Simulation summary

When unstrained ReB2 (P63/mmc) is measured, the volume is 9.08 Å³/atom (diffraction). With GGA-PBEsol, we obtain for hexagonal rhenium diboride (P6$_{3}$/mmc) (-1% strain applied along the [1$\bar{1}$00] axis) a volume per atom of 9.0 A^3/atom.
Calculations on LuO$_{7}$Si$_{2}$Y (C2/m) with vdW-DF-cx (remark: doubtful: it includes the strain energy of another functional's geometry) yield an E$_{form}$ of -3.31 eV atom⁻¹.